Lattice constant a: theory against experiment

rhombohedral PrAlO3
- calculated, DFT (PBE): 5.366 Å
- calculated, PBE0: 5.345 Å
- calculated, DFT (PBEsol): 5.316 Å
- calculated, DFT-LDA: 5.294 Å
- calculated, HSE06 hybrid DFT: 5.346 Å
- expt.: 5.334 Å
- expt.: 5.35 Å (diffraction)
- expt.: 5.334 Å (neutron powder diffraction)

cubic antiperovskite Ca3GeO
- calculated, r2SCAN meta-GGA: 4.705 Å
- calculated, DFT (PBE): 4.736 Å
- calculated, HSE06 hybrid DFT: 4.717 Å
- calculated, DFT (PBEsol): 4.676 Å
- expt.: 4.728 Å (diffraction)

L21 Ni2MnSn
- calculated, DFT (PBE): 6.058 Å
- calculated, DFT (PBEsol): 5.962 Å
- calculated, r2SCAN meta-GGA: 6.021 Å
- calculated, HSE06 hybrid DFT: 6.058 Å
- calculated, DFT-LDA: 5.886 Å
- expt.: 6.052 Å
- expt.: 6.06 Å (diffraction)

NiGa2S4 (P-3m1)
- calculated, rev-vdW-DF2: 3.618 Å
- expt.: 3.627 Å (trigonal layered)
- expt.: 3.624 Å (trigonal layered, diffraction)
- expt.: 3.625 Å (FeGa2S4 type)